Al3Ba3Ge2H3Si (R3) was studied in PBE+D3(BJ) (remark: doubtful: it includes the strain energy of another functional's geometry), where its excess enthalpy over a mechanical mixture of P3m1 BaAlGeH and P3m1 BaAlSiH equals -0.100 meV/atom. L12 Pt3Sn (Pm-3m) was studied in SCAN, where its mean atomic volume equals 15.8 Å3/atom. When it is measured, the volume is 16.00 Å³/atom (diffraction). Within DFT-PBE, half-Heusler GeNiTi is found to have an isotropic shear modulus μ (Hill approximation) of 83.14 GPa, a Young's modulus E in the Hill approximation of 209.5 GPa, a second-order elastic constant C11 of 238.9 GPa, a second-order elastic constant C12 of 98.50 GPa and a second-order elastic constant C44 of 93.08 GPa. Within DFT (LDA), VZn3 (Pm-3m) is found to have a mean atomic volume of 12.8 Å3/atom. Experiment gives VZn3 (Pm-3m) a volume of 14.24 Å³/atom (diffraction). Ti2Ag (I4/mmm) (+3% biaxial strain in the (001) plane) was studied in DFT-PBEsol, where its D(E) averaged from about 0.2 eV below to about 0.2 eV above EF equals 0.518 states/eV per atom, its average vF equals 3.870 10⁵ m/s, its direction-averaged Drude plasma frequency equals 3.725 eV, its intraband plasma energy for polarisation parallel to the basal plane equals 3.429 eV, its unscreened plasma frequency along c equals 4.255 eV and its directionally averaged resistivity–mean free path product equals 15.59 10⁻¹⁶ Ω m². Within DFT-PBEsol, TiCd (P4/nmm) is found to have a ρ0 × λ (∥ c) of 19.98 10⁻¹⁶ Ω m². Within DFT-PBEsol, Al2BAs3 (I-4m2) is found to have a unit-cell parameter a of 3.767 Å, a lattice constant c of 16.62 Å, a volumetric mass density of 4.078 g/cm³, a mean nearest-neighbour distance of 2.301 Å, a shortest B–X distance (X in the first shell) of 2.194 Å and a longest B–neighbour distance in the first coordination sphere of 2.194 Å. Within PBE0, AlAs is found to have a calculated energy band gap of 2.96 eV. Experimentally, it has a band gap of 2.16 eV (298 K). Within DFT (LDA), 9R Li (R-3m) is found to have a mean atomic volume of 18.5 Å3/atom. Measurements on it find a volume of 21.06 Å³/atom (20 K, diffraction). Within DFT-PBEsol, rutile SnO2 (P42/mnm) is found to have a unit-cell parameter a of 4.773 Å, a lattice constant c of 3.217 Å, a volumetric mass density of 6.830 g/cm³, a mean nearest-neighbour distance of 2.067 Å, a shortest O–X distance (X in the first shell) of 2.067 Å and a longest O–neighbour distance in the first coordination sphere of 2.073 Å. Experiment gives SnO2 (P42/mnm) a = 4.74, c = 3.19 Å (rutile) and a density of 7 g/cm³ (cassiterite, synthetic). Al2PAs (P-4m2) (+4.5% biaxial strain in the (001) plane) was studied in GFN1-xTB (tight binding), where its mean atomic volume equals 22.2 Å3/atom. Within PBE+D3, cubic perovskite CsCaF3 (Pm-3m) (remark: doubtful) is found to have a mean atomic volume of 18.9 Å3/atom. Within DFT-PBEsol, AlGaPSb (Pmm2) is found to have a longest Sb–neighbour distance in the first coordination sphere of 2.611 Å. PbMgSe2 (R-3m) was studied in DFT-PBEsol, where its ΔHf equals -0.87 eV per atom. SrBi2O6 (P-31m) was studied in DFT-PBEsol, where its B0 equals 80 GPa. Within DFT-PBEsol, As3Fe4Nb4Sb (P-43m) is found to have a mean atomic volume of 15.4 Å3/atom. NbVB (P3m1) was studied in AM05, where its D(E) averaged from about 0.2 eV below to about 0.2 eV above EF equals 0.784 states/eV per atom and its average vF equals 3.208 10⁵ m/s. Within DFT-PBEsol, CrB-type BNi (at 12 GPa) is found to have an electron-phonon coupling constant λ of 0.213 and a 300 K electron mean free path of 13.03 nm. GePt (P63mc) was studied in DFT-r2SCAN, where its direction-averaged Drude plasma frequency equals 4.983 eV, its intraband plasma energy for polarisation parallel to the basal plane equals 4.297 eV, its unscreened plasma frequency along c equals 6.128 eV, its directionally averaged resistivity–mean free path product equals 15.03 10⁻¹⁶ Ω m², its in-plane ρ0 × λ (⊥ c) equals 17.95 10⁻¹⁶ Ω m² and its ρ0 × λ (∥ c) equals 11.33 10⁻¹⁶ Ω m². CsCl-type AlRu (+0.8% biaxial strain in the (001) plane) was studied in DFT-PBEsol, where its calculated energy band gap equals 0.00 eV. Measurements on unstrained AlRu (Pm-3m) find a band gap of 0 eV (metallic, no gap). alpha-Ti (P63/mmc) (at 15 GPa) was studied in DFT-PBEsol, where its volume change equals -9.941 %. AsLiO3 (R-3c) was studied in DFT-PBEsol, where its B0 equals 46 GPa. OZn (+2.25% biaxial strain in the (0001) plane) was studied in DFT-PBEsol, where its minimum optical phonon frequency ω_min at the Γ point (imaginary modes negative) equals 93.44 cm^-1, its isotropic average of the lattice thermal conductivity tensor at 300 K equals 43.87 W m⁻¹ K⁻¹, its lattice thermal conductivity perpendicular to the c axis at 300 K equals 43.56 W m⁻¹ K⁻¹, its lattice thermal conductivity parallel to c (300 K) equals 44.51 W m⁻¹ K⁻¹ and its orientation-averaged phonon thermal conductivity at 300 K for isotopically pure material equals 47.73 W m⁻¹ K⁻¹. Experimentally, unstrained OZn (P63mc) has a thermal conductivity of 54 W/(m K) (single crystal, along c, 300 K). Experimentally, unstrained OZn (wurtzite, P63mc) has a thermal conductivity of 60 W/(m K) (300 K) and a thermal conductivity of 60 W/(m K) (in the basal plane). Cu3In2O6Y (C2/m) was studied in DFT-PBEsol, where its volumetric mass density equals 5.905 g/cm³, its mean nearest-neighbour distance equals 1.917 Å, its unit-cell parameter a equals 5.852 Å, its unit cell dimension b equals 10.13 Å, its lattice constant c equals 6.064 Å and its β angle of the conventional unit cell equals 108.8 °.